Calculated properties

PBE+D3(BJ) run on Al₄S₂SeTe (P3m1), substitutional Cl impurity at the S site (Cl_S) (site 1 of 2), 1 in 8 finished: ΔE_sub = 0.9 eV
r²SCAN run on BS₃Sc (R3̄c) finished: average volume per atom = 19 Å3/atom
HSE06@PBE run on Hf3S5Se (R3), sheet, 1 layer finished: computed energy gap = 2.1 eV; vs experiment: bulk Hf3S5Se (alloy, P-3m1): band gap 1.73 eV (300 K, optical absorption edge)
PBEsol run on ordered Mg₀.₅Zn₀.₅O (Pmc2₁) finished: average volume per atom = 12 Å3/atom
PBEsol run on NbP₂ (C2/m) finished: formation enthalpy = -0.8 eV/atom
PBEsol run on AlCNb₂ MAX phase(112̄0) surface (P6₃/mmc), 6.2 Å film finished: E_vac − EF = 3.2 eV
r²SCAN run on Cd3Se2Te (P3m1), As substituting for Se (site 1 of 2), 1 in 18 finished: a = 4.423 angstrom, c = 10.93 angstrom, mean distance between the dopant and its 4 nearest neighbours = 2.574 angstrom, per-atom volume change ΔV/V0 = -0.151 %
LDA run on L12 MnPt₃(111) surface, 9.1 Å film (remark: doubtful: it includes the strain energy of another functional's geometry) finished: surface energy γ = 2.5 J/m2
LDA run on Ge₂NiTi(100) surface (Pmn2₁), 7.7 Å film finished: density of states within about 0.2 eV of the Fermi energy = 0.622 states/eV per atom
PBE+D3(BJ) run on BiSbSe₃ (R3m), two-dimensional (2D) nanosheet, 3 layers finished: ⟨dNN⟩ = 2.863 angstrom, out-of-plane distance between the outermost atoms = 25.86 angstrom, average layer-to-layer distance = 9.458 angstrom
PET-OMAD-S (machine-learned potential) run on Al₃AuLa (I4mm) finished: formation enthalpy = -0.6 eV/atom
PBE+D3(BJ) run on Cd₂In₂O₅ (P3̄m1), two-dimensional (2D) nanosheet, 1 layer finished: ⟨dNN⟩ = 2.244 angstrom, out-of-plane distance between the outermost atoms = 10.06 angstrom, a = 3.337 angstrom
PBE+D3(BJ) run on GaAlN2 (Pmc21) finished: computed width of the largest electronic gap close to EF = 3.075 eV, computed HOMO-LUMO gap = 3.075 eV
PBE run on Hf₆SSe₁₄Ta₂Te, neutral vacancy on the Hf sublattice (V_Hf) (site 4 of 4) in a sheet, 24-atom cell finished: E_vac − EF = 5.9 eV
PBE run on BaGa₂Zn₂(100) surface (P4/nmm), 6.8 Å film finished: density of states within about 0.2 eV of the Fermi energy = 0.667 states/eV per atom
r²SCAN run on WC-type NbN (P-6m2), (11-20) surface, 8.8 Å film finished: E_vac − EF = 4.1 eV; vs experiment: NbN (phase not stated): work function 3.92 eV
PBEsol run on In2Al3As5 (Imm2) finished: average volume per atom = 25 Å3/atom
optB88-vdW run on As₃B₂Ga (P3m1), neutral interstitial H atom (Hᵢ), 24-atom cell finished: computed width of the largest electronic gap close to EF = 0.233 eV, computed HOMO-LUMO gap = 0.000 eV
PBE+D3 run on As₆Ga₅In (P1), neutral vacancy on the As sublattice (V_As) (site 4 of 6), 24-atom cell finished: computed HOMO-LUMO gap = 0.000 eV
rSCAN run on GeMo₃Si₅ (Cm) finished: density of states within about 0.4 eV of the Fermi energy = 0.107 states/eV per atom
PBEsol run on NiSi₄Ti (R3̄m), substitutional Co impurity at the Ni site (Co_Ni), 1 in 4 finished: ΔE_sub = -0.5 eV
PBE run on GeO₇Sc₂Si (Cm) (remark: doubtful: it includes the strain energy of another functional's geometry) finished: formation enthalpy = -2.8 eV/atom
PBEsol run on Sr3Zr2RuO9 (P-3m1) finished: total magnetic moment per atom = 0.1 μB per atom
PBE run on CsCl-type RuSi(110) surface (Pm3̄m), 16.6 Å film finished: surface energy γ = 1.6 J/m2
HSE06@PBE run on Al₆As₂PSb₃ (Pm) finished: computed energy gap = 1.3 eV
LDA run on ferroelectric LiTaO3 (R3c), (11-20) surface, 10.2 Å film finished: surface energy γ = 1.6 J/m2
PBE run on Pb2SnSeTe2 (Cm) (remark: doubtful: it includes the strain energy of another functional's geometry) finished: formation enthalpy = -0.4 eV/atom
MS2 run on AlGa₂In₃Sb₆ (Pm) (remark: doubtful: it includes the strain energy of another functional's geometry) finished: energy of mixing ΔE_mix (reference states: In₅AlSb₆ and Ga₅AlSb₆, both in space group Pm) = 8.368 meV atom⁻¹
HSE06@PBE run on cubic InP(110) surface (F4̄3m), 4.2 Å film finished: computed energy gap = 2.4 eV; vs experiment: bulk InP (cubic (-43m), F-43m): band gap 1.35 eV
PBE run on O₂W, substitutional P impurity at the O site (P_O) in a sheet, 12.5% P (remark: doubtful) finished: E_vac − EF = 6.6 eV
r²SCAN run on KSbO3 (R-3), Pb substituting for K, 1 in 8 finished: a = 5.451 angstrom, mean distance between the dopant and its 6 nearest neighbours = 2.748 angstrom, per-atom volume change ΔV/V0 = 1.788 %
PET-MAD-S 1.6 (machine-learned potential) run on ordered ZnS₀.₆Se₀.₄(112̄0) surface (R3m), 3.8 Å film finished: surface energy γ = 0.4 J/m2